1. Sc$_6$Co$_3$IrSn$_2$ (space group I4mm, #107): SevenNet-0 (machine-learned potential) compression modulus 106 GPa
2. CaTlO$_6$Br (space group P312, #149): GAM compression modulus 80 GPa
3. Pb$_4$Cd$_2$Se$_5$Te (space group P$\bar{3}$m1, #164), +1.5% biaxial strain in the (0001) plane, other dimensions held: r2SCAN min. optical phonon freq. at Γ (imag. as negative) 11.01 cm-1
4. K$_2$MgBr$_2$I$_2$ (space group I4/mmm, #139): HSE06 atomic volume 36 Å^3/atom
5. Na$_2$CuAsS$_4$ (space group I$\bar{4}$2m, #121): r2SCAN atomic volume 23 Å^3/atom
6. LuScZnIn (space group I4/mmm, #139), +3% biaxial strain in the (110) plane, other dimensions held: PET-MAD-S 1.6 (machine-learned potential) min. optical phonon freq. at Γ (imag. as negative) 63.59 cm-1
7. Rh2O3(II)-type Al$_2$O$_3$: r2SCAN atomic volume 8 Å^3/atom [expt.: Al2O3 (R-3c): volume 8.50 Å³/atom (diffraction)]
8. Li$_2$AgSn (space group Fm$\bar{3}$m, #225): PBEsol atomic volume 16 Å^3/atom [expt.: volume 17.68 Å³/atom (diffraction)]
9. LiBa4AgC2O10 (space group I-42m): HSE06 (remark: doubtful) m$_h$* (harmonic average over directions) 2.027 m_e
10. CuAlS$_2$ (space group P6$_3$/mmc, #194), +2.4% uniaxial strain along [11-20]: r2SCAN+D3(BJ)-ATM atomic volume 19 Å^3/atom [expt.: unstrained CuAlS2 (I-42d): volume 18.57 Å³/atom (diffraction)]
11. Li$_3$MoO$_3$F$_3$ (space group R3, #146), at 6 GPa: r2SCAN length of lattice vector a 4.917 Å, unit cell dimension c 13.53 Å, mass density 3.901 g/cm3, average nearest-neighbor distance ⟨d$_{NN}$⟩ 1.849 Å, shortest Mo–X distance (X in the first shell) 1.739 Å, longest Mo–neighbour distance in the first coordination sphere 1.739 Å
12. Mg4Si3GeN8 (space group P1), +2.4% uniaxial strain along [010], other dimensions held: HSE06 computed electronic band gap 4.9 eV